Ga3P2N (Cc) / DFT (PBE) / mean atomic volume: 17.7 Å³/atom
Bi$_{2}$Sb$_{4}$Te$_{9}$, sheet / DFT (PBEsol) / calculated smallest valence-to-conduction band gap at the same k-point: 0.994 eV
K$_{3}$SbFe$_{2}$O$_{6}$ (C2/m) / r2SCAN meta-GGA / magnetic moment per atom: 0.00 μB per atom
MgZnO2 (Cm), -2% uniaxial strain along [100] / PET-MAD-S 1.6 (machine-learned potential) / mean atomic volume: 11.7 Å³/atom
PdAuSn$_{8}$ (C222) / LDA (VWN) (remark: doubtful) / electronic density of states near the Fermi level (within about 0.2 eV): 0.425 states/eV per atom
delta-tungsten mononitride / DFT (PBE) / mean atomic volume: 10.4 Å³/atom; vs expt.: volume = 10.23 Å³/atom (diffraction)
hexagonal dinickel phosphide / PW91 / electronic density of states near the Fermi level (within about 0.2 eV): 0.643 states/eV per atom
FePt$_{2}$Ni (P3m1) / LAK / electronic density of states near the Fermi level (within about 0.2 eV): 0.963 states/eV per atom / average Fermi velocity: 3.519 10⁵ m/s / near-E$_{F}$ spin polarization: -63.68 % / largest single-site spin moment (m$_{max}$): 3.162 Bohr magnetons
Rh$_{2}$Bi (Fm$\bar{3}$m) / DFT (PBEsol) / K$_{0}$: 155 GPa
B2 ScAl (Pm-3m) / DFT (PBE) (remark: doubtful) / average Fermi velocity: 4.532 10⁵ m/s
dibarium titanate (I4/mmm), lattice fixed to that of Ba$_{2}$HfO$_{4}$ / DFT-LDA / calculated smallest valence-to-conduction band gap at the same k-point: 1.814 eV
pyrophanite (MnTiO3) (R-3), -3% biaxial strain in the (0001) plane / r2SCAN meta-GGA / magnetic moment per atom: 0.00 μB per atom
ZrSi$_{2}$N$_{4}$ (Pm) / DFT (PBE) / distance from silicon to the closest atom in its first coordination shell: 1.708 angstrom / maximum first-shell bond length around silicon: 1.855 angstrom
VW3Se4Te4 (P3m1) / r2SCAN+rVV10 / mean atomic volume: 23.1 Å³/atom
Na$_{4}$ZrCO$_{6}$ (C2), +1.5% equibiaxial strain in (010) / PBE0@PBE / calculated band gap E$_{g}$: 5.72 eV
α-cristobalite silicon(IV) oxide (P4$_{1}$2$_{1}$2) / DFT (PBEsol) / min. optical phonon freq. at Γ (imag. as negative): 45.01 cm-1 / ε$_{∞}$ (isotropic average): 2.253; vs expt.: electronic permittivity = 2.2 (along c)